| Formula | Space group | System | Method | Remark | Result | lab value |
|---|---|---|---|---|---|---|
| La4Au3Cu | Pmm2 | - | PET-OMat-S (machine-learned potential) | - | compression modulus 58 GPa | - |
| Zn2B2SiO7 | P-421m | - | r2SCAN meta-GGA | - | atomic volume 9.0 Å3/atom | - |
| Co2Ag3Al3 | P4/mmm | - | PET-OMat-S (machine-learned potential) | without LO-TO splitting | highest-frequency Γ mode without LO–TO splitting 305 cm^-1 | - |
| Pd2NiIn | P4/mmm | on the lattice of Pd2AuIn | HSE06 hybrid DFT | - | elastic stiffness constant C13 71.42 GPa; elastic stiffness constant C33 139.6 GPa; elastic stiffness constant C44 48.21 GPa; largest local spin magnetic moment μ_spin 1.228 μ_B; Poisson's ratio (Hill) 0.313; longitudinal wave velocity of the polycrystalline aggregate 3.877 km s⁻¹ | - |
| VPd3 | Pm-3m | - | rSCAN | doubtful: the cells may be in different spin or electronic states, so their differences needn't come from the stated change | electronic DOS in a window of about ±0.2 eV centered on the Fermi energy 1.208 states/eV per atom; average v_F 2.344 10⁵ m/s; spin polarization around the Fermi energy 78.91 %; largest local spin magnetic moment μ_spin 1.667 μ_B | - |
| ferroelectric LiTaO3 | R3c | +2% uniaxial strain along [1-100], other dimensions held | r²SCAN0 | - | computed minimum direct band gap 6.323 eV | unstrained LiTaO3 (R3c): smallest direct gap = 4.9 eV (298 K) |
| Fe2TeO6 | P42/mnm | - | optB88-vdW | - | electronic DOS in a window of about ±0.4 eV centered on the Fermi energy 0.635 states/eV per atom; spin polarization around the Fermi energy -22.26 %; largest local spin magnetic moment μ_spin 3.435 μ_B | ordered moment = 4.19 μB (powder, for Fe, 4.2 K, neutron diffraction) |
| Mg2LaZnAs3 | P63/mmc | - | HSE06 hybrid DFT | - | mass per unit volume 4.592 g cm⁻³; average nearest-neighbor distance 2.650 angstrom; lattice parameter a 4.264 angstrom; lattice parameter c 21.94 angstrom; average distance from the As site to its first coordination shell 2.609 angstrom | - |
| Sn3Hg3Se2Te4 | Cm | - | DFT-LDA | - | electronic DOS in a window of about ±0.4 eV centered on the Fermi energy 0.388 states/eV per atom | - |
| CdSnSeTe | - | two-dimensional structure | WC | doubtful | IP 4.86 eV | - |
| In2CS | I-42d | +4.5% uniaxial strain along [110] | TASK | - | hole effective mass m_h* harmonically averaged over directions 0.282 m_0; median ħω of optical transitions 5.909 eV | - |
| Mg2ScSbO6 | R3 | - | SevenNet-0 (machine-learned potential) | - | Hill shear modulus 78.42 GPa; Young's modulus (Voigt–Reuss–Hill average) 201.3 GPa; elastic stiffness constant C11 267.3 GPa; elastic stiffness constant C12 113.6 GPa; elastic stiffness constant C13 99.07 GPa; elastic stiffness constant C33 239.0 GPa | - |
| MnGa2 | I4/mmm | - | WC | - | magnetic moment per atom 0.32 μB/atom | - |
| Ba3Ga2O6 | I4/mmm | - | SevenNet-l3i5+D3(BJ) (machine-learned potential) | - | ΔH_f -2.39 eV atom⁻¹ | - |
| Na3Mn2BiO6 | C2/m | at 10 GPa | PBEsol+U | - | magnetic moment per atom 0.00 μB/atom | - |
| MnCoSn | I4mm | - | r2SCAN meta-GGA | - | magnetic moment per atom 1.84 μB/atom | MnCoSn (Ni2In type, P63/mmc): saturation moment per atom = 0.7 μB |
| Pt3SSe5 | P31m | - | rev-vdW-DF2 | - | compression modulus 58 GPa | - |
| Sr2MnReO6 | Fm-3m | - | r2SCAN meta-GGA | doubtful | electronic DOS in a window of about ±0.2 eV centered on the Fermi energy 0.454 states/eV per atom; spin polarization around the Fermi energy -27.23 %; largest local spin magnetic moment μ_spin 3.893 μ_B | - |
| Na2AlNiO4 | P2/m | at 6 GPa | MACE-MPA-0+D3(BJ) (machine-learned potential) | not the ground state | atomic volume 9.2 Å3/atom | - |
| TiNbCo3Al3 | Pmm2 | - | DFT (PBEsol) | - | magnetic moment per atom 0.05 μB/atom | - |
| MoInO2 | R-3m | - | PBEsol+DMFT | - | largest lasting magnetic moment of any d shell in the paramagnetic regime 0.179 μ_B; largest instantaneous d-shell magnetic moment 1.668 μ_B; quasiparticle mass renormalization 1.174 | - |
| MnTiMoCo | P4mm | - | DFT-LDA | - | magnetic moment per atom 0.60 μB/atom | - |
| La3CeCu2O8 | Amm2 | - | DFT (PBEsol) | - | largest local spin magnetic moment μ_spin 0.069 μ_B | - |
| EuHCl | P4/nmm | +0.5% uniaxial strain along [110] | r2SCAN meta-GGA | - | magnetic moment per atom 2.33 μB/atom | - |
| PbSeS | P2/m | - | RPA@r²SCAN | - | ΔH_f -0.35 eV atom⁻¹ | - |
| LiAlO2 | Cm | - | HSE06 hybrid DFT | - | computed band-gap energy 5.41 eV | - |
| Mg2HfZrN4 | P2/m | - | rev-vdW-DF2 | doubtful | electron band mass 0.37 m_0 | - |
| Sc2PSe | Pmmn | - | HSE06 hybrid DFT | - | Debye characteristic temperature from elastic data 476.8 K | - |
| Y2W | I4/mmm | - | HSE03 | - | atomic volume 26.5 Å3/atom | - |
| ZrTiCo2 | Fm-3m | - | EAM (force field) | - | compression modulus 137 GPa | - |
| CoRuAl | P3m1 | - | DFT (PBEsol) | - | lowest q = 0 optical phonon frequency ν_opt (minus sign if imaginary) 75.54 cm^-1 | - |
| vysotskite (PdS) | - | +2.4% uniaxial strain along [100] | r²SCAN0 | - | computed band-gap energy 1.64 eV | unstrained PdS (P42/m): band gap = 1.6 eV |